First-principles data

formula	space group	system	functional	volume [Å³/atom]	experimental value
ZnCd3SeTe3	Amm2	-	PET-MAD-S 1.6 (machine-learned potential)	31.9	-
NaRhSe₂	R-3m, #166	-	MACE-MPA-0 (machine-learned potential)	21.1	-
Ti4TaSi5	P4/mmm	-	DFT (r2SCAN)	14.6	-
B1 ZrC	-	-	DFT (PBEsol)	12.7	volume 12.98 Å³/atom (298 K, diffraction)
Ca₄BiTe₂Br	Cccm, #66	-	hybrid DFT (HSE06)	32.4	-
CrTaN₂	Cm, #8	-	DFT (r2SCAN)	9.9	-
InSiTe₃	P-31m, #162	+1% biaxial strain parallel to (0001)	r2SCAN+D3(BJ)	31.7	-
Co₂Ag₂Cu₃	R3m, #160	pressurized to 6 GPa	EAM (force field)	12.9	-
ordered Cd₀.₈₇₅Zn₀.₁₂₅Se₀.₁₂₅Te₀.₈₇₅	R3m, #160	+2% biaxial strain parallel to (0001)	DFT (PBEsol)	33.5	-
antifluorite Rb₂O	-	pressurized to 2 GPa	WC	23.4	Rb2O (Fm-3m) at ambient pressure: volume 25.52 Å³/atom (diffraction)
Hf₈NiPd	P4/mmm, #123	[110] axis strained uniaxially by -1%	MACE-MPA-0 (machine-learned potential)	20.1	-
tetradymite (Bi₂Te₂S)	R-3m, #166	-	BEEF-vdW	34.2	volume 32.29 Å³/atom (diffraction)
Pb2ZnWO6	I4/m	at 6 GPa	DFT (PBEsol)	12.2	-
W₃VS₆Se₂	P3m1, #156	pressurized to 4 GPa	r2SCAN+D3(BJ)	17.3	-
inverse perovskite Sr₃GeO	Pnma, #62	[010] axis strained uniaxially by +1.2%	PET-OMat-S+D3(BJ) (machine-learned potential)	25.6	unstrained Sr3GeO (Pnma): volume 25.73 Å³/atom (diffraction)
Ba₂PbTe₃	P-3m1, #164	-	PET-MAD-S 1.6 (machine-learned potential)	40.5	-